Calculated properties

Nb2PbBaO6 [P4/mmm, #123] was studied in SevenNet-0 (machine-learned potential), where its volume equals 14 A^3/atom. Within DFT (PBE), AlMgNi6C2 [P4/mmm, #123] (+1.5% biaxial strain in the (001) plane) is found to have a volume of 11 A^3/atom. Measurements on unstrained Si (Fd-3m) find a highest zone-centre phonon of 520 cm⁻¹ (Raman scattering). R8 Si [R-3] (-1% biaxial strain in the (0001) plane) was studied in PET-MAD-S 1.6 (machine-learned potential) (remark: without LO-TO splitting), where its highest Γ-point phonon frequency equals 492 cm⁻¹. W2NbCN2 [Cm, #8] (+1.5% biaxial strain in the (001) plane, other dimensions held) was studied in DFT (PBEsol), where its density of states within about 0.2 eV of the Fermi energy equals 0.312 states/eV per atom, its ΔE vs. the undeformed cell equals 12.50 meV per atom and its mean in-plane stress σ∥ (positive = tensile) equals 12.69 GPa. Within PET-OMat-S (machine-learned potential), GaInSb2 [P3m1, #156] is found to have a GH of 20.94 GPa, a VRH Young's modulus of 53.31 GPa, a stiffness matrix element C11 of 68.30 GPa, a stiffness matrix element C12 of 27.87 GPa, a stiffness matrix element C13 of 19.27 GPa and a stiffness matrix element C33 of 82.87 GPa. Ga4FeMnO8 [F-43m, #216] (-2.4% uniaxial strain along [110]) was studied in PET-OMat-S (machine-learned potential) (remark: not the ground state), where its volume equals 11 A^3/atom. Within SevenNet-l3i5 (machine-learned potential), MgScCH [P4/mmm, #123] is found to have a volume of 12 A^3/atom. Sn2CuAu [Pmma, #51] was studied in DFT (LDA), where its bulk modulus B equals 99 GPa. Ag2SrAs2 [P4/nmm, #129] was studied in PET-OMat-S (machine-learned potential), where its formation energy from the elements equals -0.4 eV per atom. Within LDA (VWN), TiZrHfN3 [Imm2, #44] is found to have a density of states within about 0.2 eV of the Fermi energy of 0.397 states/eV per atom. Ti3ZrSi4 [Cmc21, #36] (-3% biaxial strain in the (100) plane) was studied in DFT (r2SCAN), where its distance from Zr to its farthest first-shell neighbor equals 2.769 angstrom and its strain perpendicular to the (100) plane equals 2.135 %. NaCl-type NbC (on the lattice of NbN) was studied in DFT (PBE), where its mean distance to the closest neighbouring atom equals 2.210 angstrom and its mean bond length between the C site and its 6 nearest neighbours equals 2.210 angstrom. Within DFT (PBE), CuNiMn2Sb2 [R3m, #160] is found to have a density of states within about 0.2 eV of the Fermi energy of 0.331 states/eV per atom, a DOS spin polarization near EF of 12.25 % and a largest local spin magnetic moment μ_spin of 3.871 Bohr magnetons. B2 CoAl [Pm-3m] (+1% biaxial strain in the (110) plane, other dimensions held) was studied in DFT (r2SCAN), where its lowest optical phonon frequency at Γ (imaginary shown as negative) equals 329.1 cm⁻¹. Al3VO6 [Pc, #7] was studied in PBE+U, where its volume equals 9 A^3/atom. Within DFT (PBEsol), In4ZnCdO8 [F-43m, #216] (-0.75% uniaxial strain along [001]) is found to have a ΔE vs. the undeformed cell of 0.225 meV per atom and a tension-positive uniaxial stress of -0.725 GPa. In2Cu2S3Se [C2, #5] (-1.5% biaxial strain in the (001) plane) was studied in SevenNet-l3i5 (machine-learned potential), where its ΔE vs. the undeformed cell equals 2.482 meV per atom and its mean in-plane stress σ∥ (positive = tensile) equals -1.176 GPa. dolomite-type CaB2SnO6 (at 4 GPa) was studied in AM05, where its electron effective mass equals 0.76 m_e. Within GFN1-xTB (tight binding), InGaAlP3 [P3m1] (+3% biaxial strain in the (0001) plane, other dimensions held) is found to have a ΔE vs. the undeformed cell of 19.85 meV per atom and a mean in-plane stress σ∥ (positive = tensile) of 4.292 GPa. Experimentally, VN (Fm-3m) has a formation enthalpy of -217.2 kJ/mol (298 K). VN [P63mc, #186] was studied in DFT (r2SCAN) (remark: doubtful: it includes the strain energy of another functional's geometry), where its formation energy from the elements equals -1.0 eV per atom. NbZrBa2O6 [P4/mmm, #123] (-2.4% biaxial strain in the (100) plane, other dimensions held) was studied in PET-OMAD-S (machine-learned potential), where its ΔE vs. the undeformed cell equals 22.55 meV per atom and its mean in-plane stress σ∥ (positive = tensile) equals -11.37 GPa. Within DFT (PBE), RuCoSi4 [R-3m] (at 6 GPa) is found to have a density of states within about 0.2 eV of the Fermi energy of 0.329 states/eV per atom. Hf2SSe3 [P3m1, #156] (+2% biaxial strain in the (0001) plane) was studied in PBE+D3(BJ), where its strain perpendicular to the (0001) plane equals -0.833 %. As measured, Mn3Cd2O8 (C2/m) has a volume of 11.22 Å³/atom (diffraction). Mn3Cd2O8 [C2/m, #12] was studied in PET-OMat-S (machine-learned potential), where its volume equals 12 A^3/atom.